Computed values

## tetragonal Zr2CuAs4 (No. 115), ε_biax = +0.75% in the (001) plane
hybrid DFT (HSE06) results
calculated band gap: 0.00 eV

## orthorhombic AgAl3 (No. 47)
DFT (r2SCAN) results
elastic Debye temperature: 348.4 K

## trigonal NaInSe2 (No. 164), ε_biax = -1% in the (0001) plane
DFT (PBEsol) results
remark: without LO-TO splitting
highest zone-center phonon frequency: 214 cm⁻¹

## tetragonal Cs2HgSiSe4 (No. 82)
PET-OMAD-S (machine-learned potential) results
bulk modulus: 22 GPa

## orthorhombic AgHg2InSe2S2 (No. 42)
BEEF-vdW results
volume: 28.8 Å³ per atom

## tetragonal ZnZr2Sn (No. 139), at the lattice parameters of MgZr2Sn
DFT (LDA) results
calculated band gap: 0.00 eV

## LuGe2TaO8 (I-4)
DFT (PBEsol) results
remark: doubtful: two programs disagree under PBEsol
lattice thermal conductivity along the c axis at 300 K: 5.404 W/(m K)

## tetragonal TaFePtPd (No. 119), ε_biax = +1% in the (001) plane
DFT (PBEsol) results
net magnetic moment: 0.45 μB per atom

## cubic Ni7Cu (No. 225), at the lattice parameters of Pd7Cu
r2SCAN+rVV10 results
spin polarisation near the Fermi level: -75.83 %
largest spin moment on one atom: 0.897 μB

## 1T-HfSe2 (P-3m1), +3.6% shear strain between [1-100] and [11-20]
HSE06+D3(BJ) results
calculated band gap: 0.97 eV
experimental value: unstrained HfSe2 (1T octahedral layered, P-3m1): band gap 1.13 eV

## orthorhombic TaMoAuPt (No. 47)
hybrid DFT (HSE06) results
transverse speed of sound in a polycrystal: 2.457 km/s
elastic Debye temperature: 325.2 K

## monoclinic PdPt3B2 (No. 6)
DFT (LDA) results
density of states within about 0.4 eV of the Fermi level: 0.276 states/eV per atom